First-principles data

As measured, GaSe (P63/mmc) has a smallest direct gap of 1.97 eV (powder, diffuse reflectance). Calculations on β-GaSe with HSE06 yield a calculated smallest direct band-gap energy Eg,dir of 1.88 eV.

Calculations on orthorhombic TiP2S6 (space group #43) with HSE06 yield a calculated smallest direct band-gap energy Eg,dir of 2.32 eV.

With HSE06, we obtain for orthorhombic PdLi2O2 (space group #71) a calculated smallest direct band-gap energy Eg,dir of 3.73 eV.

Calculations on Cu2As4S3Cl2 (space group P21/m) with HSE06 yield a calculated smallest direct band-gap energy Eg,dir of 2.63 eV.

Calculations on AcZn3P3 (space group Pnma) with HSE06 yield a calculated smallest direct band-gap energy Eg,dir of 0.82 eV.

Calculations on cubic LuLiCs2Cl6 (space group #225) with HSE06 yield a calculated smallest direct band-gap energy Eg,dir of 6.72 eV.

Calculations on MgIn2Se4 (space group P21/m) with HSE06+D3 yield a calculated smallest direct band-gap energy Eg,dir of 1.95 eV, a volumetric mass density of 5.13 g/cm^3 and a formation energy with respect to competing phases of 33 meV atom⁻¹.

With r2SCAN, we obtain for tetragonal BeSr2Ge2O7 (space group #113) a calculated smallest direct band-gap energy Eg,dir of 4.63 eV.

Calculations on monoclinic Nb2Cu3Cs3Te8 (space group #15) with HSE06 yield a calculated smallest direct band-gap energy Eg,dir of 2.00 eV.

When Ga2Te2Se (defect zincblende, vacancies without long-range order, F-43m) is measured, the band gap is 1.27 eV (optical transmission and reflectance). With HSE06+D3, we obtain for Ga2Te2Se (space group Imm2) a calculated smallest direct band-gap energy Eg,dir of 1.89 eV, a volumetric mass density of 5.63 g/cm^3 and a formation energy with respect to competing phases of 15 meV atom⁻¹.

Experiment gives GeS (Pnma) a smallest direct gap of 1.7 eV (single crystal, 20 K, photoreflectance). With HSE06, we obtain for monoclinic GeS (space group #14) a calculated smallest direct band-gap energy Eg,dir of 1.73 eV.

Measurements on CdCl2 (R-3m) find a band gap of 6.4 eV (single crystal, near-normal-incidence reflectance). With HSE06, we obtain for rhombohedral CdCl2 (space group #166) a calculated smallest direct band-gap energy Eg,dir of 5.13 eV.